Computed values

## ilmenite NaBiO₃
r²SCAN results
calculated density: 6.49 g/cm3
ΔE vs. competing phases: -20 meV atom⁻¹
E_coh per atom: 3.65 eV per atom
experiment: density = 6.5 g/cm³ (given as relative density)

## VNiSi (space group Pnma, no. 62), without spin polarization
r²SCAN results
heat of formation: -0.60 eV per atom

## LiFeSe₂ (space group I4̄2d, no. 122), transition: Néel
r2SCAN linear response, mean field results
molecular-field Néel point from a linear-response calculation: 1308 K

## TlYTe2 (space group R-3m)
r2SCAN+rVV10 results
bulk elastic modulus: 36 GPa

## CaCu2SiS4 (space group I-42m)
r²SCAN results
calculated VBM–CBM gap: 2.11 eV

## LaNi₄C (space group P6/mmm, no. 191)
r²SCAN results
calculated density: 8.42 g/cm3
ΔE vs. competing phases: 76 meV atom⁻¹
E_coh per atom: 5.21 eV per atom
DOS at EF: 0.76 per eV per atom

## HfGeO₄ (space group I4₁/a, no. 88)
r2SCANh results
average volume per atom: 10.2 Å^3/atom
experiment: volume = 10.34 Å³/atom (diffraction)

## vacancy-ordered double perovskite Rb₂PbCl₆
GGA-PBE results
average volume per atom: 32.8 Å^3/atom
experiment: volume = 29.43 Å³/atom (diffraction)

## K2PtSe2 (space group Immm)
HSE06 results
calculated VBM–CBM gap: 1.99 eV

## LuCr₂Si₂ (space group I4/mmm, no. 139)
r²SCAN results
magnetic moment per atom: 0.00 Bohr magnetons per atom

## Mn₄Rh₅Sb (space group C2/m, no. 12)
r2SCAN+rVV10 results
magnetic moment per atom: 1.81 Bohr magnetons per atom

## MgAu2S2 (space group I-42d)
r²SCAN results
heat of formation: -0.64 eV per atom

## MnFeF6 (space group C2/c)
r²SCAN results
highest magnetic moment on any atom: 3.94 μ_B
saturation magnetic polarisation Js: 0.00 T
min(E_non-FM) − EFM: -68 meV per magnetic atom

## ScCo₂B₂ (space group I4/mmm, no. 139), compare: mixture
RPBE results
RPBE equilibrium volume: 10.44 Å^3/atom
formation energy computed using the RPBE functional: -0.583 eV per atom

## Ta2AlC MAX phase (space group P63/mmc)
GGA-PBE results
average volume per atom: 14.5 Å^3/atom

## Li3Ni4F18 (space group P1)
r2SCAN+U results
magnetic moment per atom: 0.04 Bohr magnetons per atom

## Li₃GdH₆ (space group R3̄, no. 148)
r2SCAN+rVV10 results
heat of formation: -0.31 eV per atom

## ε-Bi₂O₃
HSE06 results
calculated minimum direct energy gap: 3.32 eV
experiment: Bi2O3 (β, tetragonal, P-421c): band gap = 2.58 eV

## LiMnO2 (space group Cm)
r²SCAN results
highest magnetic moment on any atom: 3.19 μ_B
saturation magnetic polarisation Js: 0.00 T
min(E_non-FM) − EFM: -85 meV per magnetic atom
experiment: LiMnO2 (Pmmn): ordered moment = 3.69 μB (for Mn, at 11 K, by neutron diffraction, on a powder)

## V₃BC (space group Cmcm, no. 63)
r²SCAN results
average volume per atom: 10.1 Å^3/atom

## Ba₄CaTl₂Sb (space group I4/mcm, no. 140)
GGA-PBEsol results
calculated density: 6.14 g/cm3
DOS at EF: 0.75 per eV per atom

## RbZnScTe₃ (space group Cmcm, no. 63)
HSE06 results
calculated VBM–CBM gap: 1.72 eV

## NaBa4TlBi4 (space group I222)
r2SCAN+rVV10 results
magnetic moment per atom: 0.00 Bohr magnetons per atom

## BaCu₃AsS (space group P3m1, no. 156)
r²SCAN results
heat of formation: -0.66 eV per atom